First-principles data

[DFT-PBEsol] Rb4Br3Cl (Im-3m), on the lattice of Cs4Br3Cl: calculated direct gap Eg,dir = 3.801 eV
[HSE06@PBE] BiSbSe2Te, sheet: E_vac − E_VBM = 6.0 eV
[DFT-r2SCAN] iron selenide (FeSe) (P4/nmm, #129), -1.5% uniaxial strain along [110] (remark: doubtful): electronic density of states near the Fermi level (within about 0.2 eV) = 0.749 states/eV per atom, mean Fermi speed = 2.416 10⁵ m/s
[DFT (LDA)] Cl5 I1 Na6 (Cmmm, #65) (remark: doubtful: it includes the strain energy of another functional's geometry): formation energy per atom = -1.9 eV/atom
[r2SCAN0] Ba2ZrTiO6 (I4mm), on the lattice of Pb2ZrTiO6: calculated direct gap Eg,dir = 5.057 eV
[GFN1-xTB (tight binding)] Nb1 S3 Se1 W1 (P3m1, #156): electronic density of states near the Fermi level (within about 0.2 eV) = 0.772 states/eV per atom, stiffness matrix element C11 = 152.0 GPa, stiffness matrix element C12 = 34.52 GPa, stiffness matrix element C13 = 13.98 GPa, stiffness matrix element C33 = 108.2 GPa, stiffness matrix element C44 = -0.87 GPa
[DFT-r2SCAN] O1 Te2 Y2 (P-6m2, #187), +1% uniaxial strain along [0001]: a-axis length = 3.998 angstrom, c = 10.11 angstrom, calculated density = 5.325 g cm⁻³, mean NN distance = 2.736 angstrom, minimum distance from Te to its nearest neighbors = 3.021 angstrom, distance from tellurium to the furthest atom in its first coordination sphere = 3.108 angstrom
[DFT-r2SCAN] Al1 Nb1 O6 Pb2 (Pmm2, #25), on the lattice of Pb2TiNbO6: calculated band gap = 1.9 eV
[SevenNet-0 (machine-learned potential)] Hf1 O9 Sr3 Zr2 (P4/mmm, #123): average volume per atom = 15 Å3/atom
[DFT-PBE] Mn1 O4 Pb1 (Cmmm, #65): net magnetic moment μ = 0.5 Bohr magnetons per atom
[GFN1-xTB (tight binding)] Al1 Ga3 N4 (Pm, #6), +2% biaxial strain in the (001) plane: E_strain = 6.128 meV per atom, half-trace of the in-plane stress tensor (compression negative) = 3.696 GPa
[GFN1-xTB (tight binding)] C6 Si5 Zr1 (P3m1, #156): average volume per atom = 12 Å3/atom
[DFT-HSE06] Na1 Nd1 O2 (I41/amd, #141): calculated band gap = 3.8 eV
[DFT-PBE] AgCrSeTe (R3m) (remark: doubtful: the gap is so narrow that the bands may be crossed or inverted): calculated band gap = 0.1 eV
[SevenNet-0 (machine-learned potential)] Mg2Cd3S4Se (R3m) (remark: without LO-TO splitting): highest-frequency Γ mode without LO–TO splitting = 335 1/cm
[DFT-PBEsol] Co2 Fe1 Ni3 (C2/m, #12), at 10 GPa: N(EF) = 1.049 states/eV per atom, electron spin polarization in an energy window around EF = -69.38 %, max. atomic spin moment ms = 2.570 μ_B
[PBE+D3(BJ)] S2 Se2 Ta1 W1 (P3m1, #156), -3% biaxial strain in the (0001) plane: electronic density of states near the Fermi level (within about 0.2 eV) = 0.460 states/eV per atom, E_strain = 29.46 meV per atom, half-trace of the in-plane stress tensor (compression negative) = -8.316 GPa
[PET-OMat-S (machine-learned potential)] Mo1 S4 W1, two-dimensional (2D) nanosheet (remark: without LO-TO splitting): highest-frequency Γ mode without LO–TO splitting = 448 1/cm
[DFT-r2SCAN] C14 Laves phase TiFe2 (remark: doubtful): electronic density of states near the Fermi level (within about 0.4 eV) = 0.683 states/eV per atom, electron spin polarization in an energy window around EF = -12.12 %, max. atomic spin moment ms = 2.217 μ_B; vs experiment: ordered moment 1.4 μB (for Fe, the largest, on the 6h site, at 4 K)
[DFT-r2SCAN] CuSbTe2 (R3m): average volume per atom = 32 Å3/atom
[HSE06@PBE] gamma-silver sulfide iodide: calculated direct gap Eg,dir = 1.868 eV; vs experiment: Ag3SI (α, Im-3m): optical gap 1.47 eV (298 K, quenched, photoacoustic spectroscopy)
[DFT-PBEsol] SiGe7 (P3m1): calculated density = 4.941 g cm⁻³, mean NN distance = 2.441 angstrom, a-axis length = 3.987 angstrom, c = 13.09 angstrom, average distance from the Si site to its 4 nearest neighbors = 2.429 angstrom
[DFT-PBEsol] L12 NbRu3, at 7.5 GPa: a-axis length = 3.818 angstrom, calculated density = 11.82 g cm⁻³, mean NN distance = 2.700 angstrom
[DFT-PBEsol] Ge2 Hf1 Si2 Ti1 (F222, #22), +2.4% biaxial strain in the (001) plane: average volume per atom = 16 Å3/atom
[PET-OMat-S (machine-learned potential)] fcc titanium: bulk elastic modulus = 86 GPa; vs experiment: Ti (hcp, P63/mmc): bulk modulus 108 GPa
[HSE06@PBE] Cd7ZnS8 (P3m1): calculated band gap = 2.2 eV
[PBE+D3(BJ)] Al3 B3 N4 P2 (Amm2, #38): calculated direct gap Eg,dir = 1.280 eV
[PBE+D3(BJ)] Cl8 Sn1 Zr1 (P2, #3) (remark: doubtful): hole effective mass mh* harmonically averaged over directions = 2.507 m₀
[DFT-PBE] WVS2Te2 (P-6m2) (remark: doubtful: it includes the strain energy of another functional's geometry): formation energy per atom = -0.5 eV/atom
[DFT-PBE] Ba1 Hf1 O6 Sr1 Ti1 (Pmmm, #47), -0.5% biaxial strain in the (001) plane: distance from hafnium to the furthest atom in its first coordination sphere = 2.094 angstrom, ε⊥ (normal to the (001) plane) = 0.317 %
[PW91+SOC] rock-salt LaP (Fm-3m), +2.4% biaxial strain in the (001) plane, other dimensions held: calculated band gap = 0.0 eV
[PET-OMat-S (machine-learned potential)] Li2 Sc2 Sn1 (P4/mbm, #127): bulk elastic modulus = 46 GPa